DFT results

Formula  Symmetry  System  Theory  Remark  Result  measured
hexagonal W6HgSiSe6  P-6, hexagonal  -  PBE  -  atomic volume 21.2 Å^3/atom  -
cubic Mg3CuO4  Pm-3m, cubic  -  r2SCAN  -  calculated band-gap energy 0.00 eV  -
rhombohedral ordered SnS0.5Se0.5  R-3m, rhombohedral  at a pressure of 0.5 GPa  PET-OMat-S (machine-learned potential)  -  frequency of the lowest Γ-point optical mode (negative values denote imaginary frequencies) -33.23 1/cm  -
monoclinic Zr3GeO8  P2/m, monoclinic  keeping the Sn3GeO8 lattice  SCAN  -  calculated minimum vertical band gap 2.876 eV  -
tetragonal KNaFeF4  I4mm, tetragonal  -  PBEsol  -  net spin moment 0.00 μB per atom  -
orthorhombic CdGeO2  Pnma, orthorhombic  -  rev-vdW-DF2  -  theoretical density 5.952 g/cm³; average nearest-neighbor distance ⟨d_NN⟩ 1.960 Å; a 6.765 Å; b lattice parameter 4.637 Å; lattice parameter c 7.720 Å; average nearest-neighbor distance at the 4-coordinate Cd site 2.330 Å  -
orthorhombic Rb4HCl3  Imma, orthorhombic  -  MS2  doubtful: it includes the strain energy of another functional's geometry  total-energy difference E − E(ordered P4/mmm) -1.671 meV per atom  -
orthorhombic SrMgF4  Cmc21, orthorhombic  biaxially strained by -2% in the (001) plane  PBE  -  atomic volume 13.6 Å^3/atom  unstrained SrMgF4 (P21): volume 13.31 Å³/atom (298 K, diffraction)
cubic Na  Im-3m, cubic  -  PBEsol  -  average DOS within approximately ±0.2 eV of the Fermi level 0.462 states/eV per atom; mean Fermi speed 10.58 10⁵ m/s; Drude plasma energy ħω_p averaged over directions 6.025 eV; orientation-averaged ρλ product 14.01 10⁻¹⁶ Ω m²  plasma energy 5.91 eV (from optical plasma edge, core polarisation neglected)
tetragonal SrPbSn2O6  I-42m, tetragonal  -  vdW-DF2  -  average electron effective mass 0.42 mₑ  -
Pt4GeSi  P-6m2  -  r2SCAN  -  atomic volume 15.4 Å^3/atom  -
rhombohedral ordered Ga1.5Al0.5O3  R3, rhombohedral  -  PBE  -  calculated band-gap energy 3.39 eV  Ga1.5Al0.5O3 (alloy, monoclinic beta, C2/m): band gap 5.15 eV (film, XPS energy loss onset)
monoclinic Mn2Fe2PbO8  P21/c, monoclinic  -  r2SCAN  -  net spin moment 0.15 μB per atom  -
fcc Ni  -  -  optB88-vdW  -  single-crystal elastic constant C12 161.7 GPa; single-crystal elastic constant C44 122.0 GPa; largest atomic spin magnetic moment 0.612 Bohr magnetons  C12 152 GPa (fcc, single crystal), C44 124.7 GPa (cubic, single crystal, 298 K), ordered moment 0.6 μB (for Ni, reduced to saturation at 0 K)
LiScCoH5  P4/nmm  -1.5% biaxial strain in the (001) plane  WC  -  calculated band-gap energy 0.21 eV  -
monoclinic SnTiI8  P2, monoclinic  -  PBE+D3(BJ)  -  ΔH_f -0.86 eV/atom  -